Computed values

1. Tl2Sc2US6 in C2/m: r²SCAN+rVV10 average volume per atom 26 A^3/atom
2. InMg$_2$Rh$_4$Sc in P4/mmm, tetragonal: r²SCAN average volume per atom 16 A^3/atom
3. C$_{19}$H$_{17}$NO$_2$ in P$\bar{1}$, triclinic: r²SCAN+rVV10 average volume per atom 9 A^3/atom
4. Bi$_2$F$_8$Sr in C2/m, monoclinic: r²SCAN average volume per atom 14 A^3/atom
5. Au$_7$CuGa$_2$Sb$_2$ in I4/mmm, tetragonal: r²SCAN average volume per atom 21 A^3/atom
6. Hf$_4$N$_2$Rh in Cmcm, orthorhombic: r²SCAN average volume per atom 15 A^3/atom
7. Au$_2$BaGa$_2$ in P4/nmm, tetragonal: r²SCAN average volume per atom 23 A^3/atom
8. Na3LiU3Se8 in R-3m: r²SCAN+rVV10 average volume per atom 27 A^3/atom
9. BaAcMnO4 in I4mm: r²SCAN+U average volume per atom 15 A^3/atom
10. CoMo$_4$Zr$_9$ in P6$_3$/mmc, hexagonal: r²SCAN average volume per atom 20 A^3/atom
11. Pd5CuGa6 in Cmmm: r²SCAN average volume per atom 14 A^3/atom
12. AlCa$_2$Pd$_2$ in C2/c, monoclinic: r²SCAN average volume per atom 22 A^3/atom
13. Ba$_2$Bi$_3$CaPt$_4$ in P$\bar{4}$m2, tetragonal: r²SCAN+rVV10 average volume per atom 26 A^3/atom
14. Tl2PbHgCl4 in C2/m: r²SCAN+rVV10 average volume per atom 30 A^3/atom
15. BaCuAgSb2 in P4/nmm: r²SCAN+rVV10 average volume per atom 25 A^3/atom
16. Ga$_2$SSi in I$\bar{4}$2d, tetragonal: r²SCAN average volume per atom 22 A^3/atom
17. MnS$_2$ in Pmn2$_1$, orthorhombic: r²SCAN+rVV10 average volume per atom 18 A^3/atom [experiment: MnS2 (Pa-3): volume = 18.76 Å³/atom (diffraction)]
18. CaGeP$_2$ in C2/c, monoclinic: r²SCAN average volume per atom 22 A^3/atom
19. AuBaGeMg$_2$ in I4mm, tetragonal: r²SCAN average volume per atom 25 A^3/atom
20. Ni$_3$Pt$_2$ in Pm, monoclinic: r²SCAN average volume per atom 13 A^3/atom
21. full-Heusler Co$_2$FeSn: r²SCAN average volume per atom 13 A^3/atom
22. Tl3CrU3S8 in R-3m: r²SCAN+rVV10 average volume per atom 27 A^3/atom
23. F$_6$LiTl$_3$ in Fm$\bar{3}$m, cubic: r²SCAN average volume per atom 15 A^3/atom
24. PdRhSnZn in I$\bar{4}$m2, tetragonal: r²SCAN average volume per atom 15 A^3/atom
25. Al$_2$La$_2$Mg in P4/mbm, tetragonal: r²SCAN average volume per atom 28 A^3/atom
26. Au$_2$Mg$_6$Pt in Immm, orthorhombic: r²SCAN average volume per atom 21 A^3/atom
27. CsRbSb2O4 in C2: r²SCAN average volume per atom 23 A^3/atom
28. Br$_8$CsCu$_2$Tc in C2/m, monoclinic: r²SCAN+rVV10 average volume per atom 30 A^3/atom
29. Ir$_5$MgSc$_4$ in P4/mmm, tetragonal: r²SCAN average volume per atom 16 A^3/atom
30. B$_2$Co$_5$GaNb$_2$ in P4/mbm, tetragonal: r²SCAN average volume per atom 11 A^3/atom
31. Hf3NiIr2GaAl2 in Amm2: r²SCAN average volume per atom 16 A^3/atom
32. Fe$_2$O$_8$PaW in I$\bar{4}$m2, tetragonal: r²SCAN+U average volume per atom 12 A^3/atom